Cd3ZnTe4 [Cm, #8]
functional: GLLB-SC
calculated band gap: 1.36 eV

CsAu4Se3 [P4/mmm]
functional: PET-OMAD-S (machine-learned potential)
remark: without LO-TO splitting
top optical phonon: 159 cm-1

HfZrSi2O8 [I-4m2, #119], +1.2% [100] uniaxial strain
functional: PET-MAD-S 1.6 (machine-learned potential)
energy relative to the unstrained cell: 1.774 meV/atom
uniaxial stress, positive in tension: 4.268 GPa

MgSnGe2N4 [Cm, #8], at 10 GPa
functional: DFT-PBEsol
remark: doubtful
hole mass (harmonic mean over directions): 0.707 m_e

B1 lead(II) telluride, +1.2% [001] uniaxial strain
functional: DFT-PBE
energy relative to the unstrained cell: 1.646 meV/atom
uniaxial stress, positive in tension: 1.223 GPa

BaCuZrO4 [I4mm, #107], at 8 GPa
functional: CHGNet 0.3.0 (machine-learned potential)
volume: 13.2 Å³/atom

wurtzite GaAs [P63mc]
functional: PET-OMat-S (machine-learned potential)
remark: without LO-TO splitting
top optical phonon: 252 cm-1
experiment: GaAs (P63mc): highest zone-centre phonon = 267 cm⁻¹ (nanostructure, Raman scattering at room temperature)

CaAl2 [P6/mmm, #191], initialized in the P6/mmm phase
functional: vdW-DF-cx
elastic Debye temperature: 496.6 K

CsCl-type CuPd, under biaxial strain of +2% in the (001) plane, other dimensions fixed
functional: DFT-PBEsol
remark: without LO-TO splitting
top optical phonon: 205 cm-1

Al2PAs [P3m1, #156]
functional: PET-OMat-S (machine-learned potential)
volume: 22.2 Å³/atom

Bi4PO4Cl [C2/m, #12], ε_biax = -2% in the (001) plane
functional: MACE-MPA-0 (machine-learned potential)
volume: 19.7 Å³/atom

Al2NP [P3m1]
functional: SevenNet-0 (machine-learned potential)
energy of formation: -0.73 eV/atom

Mg2ZnO3 [I4/mmm, #139], ε_biax = -0.8% in the (001) plane
functional: optB88-vdW
mean electron mass: 0.29 m_e

rhombohedral GaLaO3 [R-3c], +1.2% biaxial strain in the (0001) plane
functional: HSE06@PBE
calculated smallest direct gap: 4.690 eV
experiment: unstrained GaLaO3 (orthorhombic perovskite, Pnma): band gap = 4.4 eV

Pd2GeSi [P4/mmm, #123]
functional: DFT-PBEsol
lowest optical phonon at the zone centre (negative if imaginary): 55.35 cm⁻¹

Fe2CoPdB4 [Pm, #6]
functional: PET-OMat-S (machine-learned potential)
shear modulus (Hill average): 110.5 GPa
Young's modulus (Hill average): 288.9 GPa

ScTaO4 (scandium tantalate) [I-4m2, #119], constrained to the YTaO4 lattice
functional: RPBE
calculated smallest direct gap: 2.985 eV

Ba2TiSnO6 [P4/mmm, #123], ε_biax = +2% in the (001) plane
functional: DFT (r2SCAN)
strain normal to the (001) plane: -1.257 %

WMo3Te8 [Imm2], +3% biaxial strain in the (010) plane
functional: rev-vdW-DF2
remark: doubtful
energy relative to the unstrained cell: 19.93 meV/atom

CdHgZn2S4 [P3m1]
functional: GW (G₀W₀@PBE)
calculated band gap: 1.48 eV

MgZnO2 [P-4m2], -3% biaxial strain in the (001) plane, other dimensions held
functional: DFT (LDA)
energy relative to the unstrained cell: 22.30 meV/atom
mean in-plane stress, positive in tension: -10.70 GPa

westerveldite (iron arsenide), at 5 GPa
functional: DFT-PBE
remark: doubtful
density of states within about 0.2 eV of the Fermi level: 0.283 states/eV per atom

WVO4 [Cmmm], -3% uniaxial strain along [100]
functional: DFT-PBEsol
lattice constant a: 6.428 Å
lattice constant b: 6.769 Å
lattice constant c: 2.832 Å
density: 8.054 g/cm³
mean distance to the nearest neighbour: 1.924 Å
shortest distance from V to its first shell of neighbours: 1.928 Å

monoclinic gadolinia [C2/m, #12], ε_biax = -3.6% in the (001) plane
functional: DFT (r2SCAN)
net moment: 2.80 μB/atom

layered perovskite Sr2MoO4, at 4 GPa
functional: DFT-PBEsol
change in volume: -2.506 %

Y2Fe2O3S3 [P-4m2, #115]
functional: MACE-MPA-0 (machine-learned potential)
volume: 16.9 Å³/atom

Zr2V2WRe [C2/m]
functional: DFT-PBEsol
lattice constant a: 8.978 Å
lattice constant b: 5.233 Å
lattice constant c: 5.216 Å
density: 10.79 g/cm³
mean distance to the nearest neighbour: 2.747 Å
β of the conventional cell: 124.7 °

rock-salt strontium selenide
functional: DFT (r2SCAN)
mean electron mass: 0.40 m_e

Na4AuTl3 [P-4m2]
functional: DFT-PBE
density of states within about 0.2 eV of the Fermi level: 0.373 states/eV per atom

LiAlO2 (lithium aluminum oxide) [P41212, #92]
functional: HSEsol
calculated smallest direct gap: 6.366 eV

LaScO3 (lanthanum scandate) [P2/m, #10]
functional: rev-vdW-DF2
calculated smallest direct gap: 3.071 eV
experiment: LaScO3 (Pnma): band gap = 6.0 eV (onset of optical conductivity)

NiHI [P63/mmc, #194], [0001] axis strained by +1.5%, remaining dimensions unchanged
functional: DFT-PBE
energy relative to the unstrained cell: 1.442 meV/atom
uniaxial stress, positive in tension: 1.776 GPa